DFT results

InN3ScY (No. 156), (11-20) face, slab thickness = 8.4 Å by GGA-PBE → ionisation energy 3.6 eV
SSeW (No. 164), 2D form, 1 ML by vdW-DF-cx (remark: doubtful) → ionisation energy 5.2 eV
N2OTi2 (No. 36), (010) face, slab thickness = 6.0 Å by GGA-PBEsol → ionisation energy 4.8 eV
rocksalt CsF, (110) face, slab thickness = 4.3 Å by RPBE → ionisation energy 5.2 eV
PtSe2, 2D form by GGA-PBEsol → ionisation energy 5.7 eV
Hf2S5SeZr (No. 8), 2D form, 1 ML by PBE+D3(BJ) → ionisation energy 6.1 eV
Cd4MgSe5 (No. 119), (100) face, slab thickness = 8.6 Å by PBE+D3(BJ) → ionisation energy 5.7 eV
Mg2OsH6 (Fm-3m), (111) surface, 3.8 Å film by HSE06@PBE → ionisation energy 6.1 eV
AlO3Y (No. 167), (11-20) face, slab thickness = 10.6 Å by r²SCAN → ionisation energy 6.8 eV
6H-CdI2 (No. 164), 2D form, 2-layer stack by GGA-PBEsol → ionisation energy 6.3 eV
Cd3SeTe2 (Imm2), (010) surface, 6.9 Å film by HSE06@PBE → ionisation energy 5.9 eV
YAgTe2 (P-421m), (100) surface, 6.9 Å film by HSE → ionisation energy 5.8 eV
SeTeW (No. 186), 2D form, 1 ML by HSE06@PBE (remark: doubtful) → ionisation energy 5.5 eV
CsKBr2 (P-3m1), (11-20) surface, 4.7 Å film by HSE06@PBE → ionisation energy 7.0 eV
3C-CSi (No. 216), (110) face, H-terminated 10.8 Å slab by GGA-PBE → ionisation energy 5.1 eV
ferroelectric LiNbO3 (R3c), (11-20) surface, 10.3 Å film by GGA-PBE → ionisation energy 7.0 eV
Sb2SeTe2 (No. 160), 2D form, 2-layer stack by PBE+D3(BJ) (remark: doubtful) → ionisation energy 5.2 eV
GeSb2Te4 (R3m), sheet, 1 layer by optB88-vdW (remark: doubtful) → ionisation energy 4.8 eV
rutile GeO2 (No. 136), (101) face, slab thickness = 4.8 Å by HSE06@PBE → ionisation energy 10.3 eV
ZrSn2S6, neutral S vacancy (next to 2 Sn and 1 Zr) in a sheet, 27-atom cell by PBE0@PBE (remark: doubtful) → ionisation energy 6.8 eV
rutile O2Ti, (100) face, slab thickness = 11.5 Å by LDA → ionisation energy 7.9 eV [experiment: O2Ti (P42/mnm): ionisation energy = 8.2 eV ((110) face)]
S2W (No. 194), 2D form, 1 ML by HSE06@PBE → ionisation energy 5.9 eV [experiment: S2W (R3m): ionisation energy = 5.74 eV (film, 1 layer)]
diamond cubic Si (No. 227), (110) face, H-terminated 5.8 Å slab by revTPSS → ionisation energy 4.9 eV
SnGeSi (P3m1), (11-20) surface, 8.3 Å film, hydrogen-capped by vdW-DF-cx → ionisation energy 4.5 eV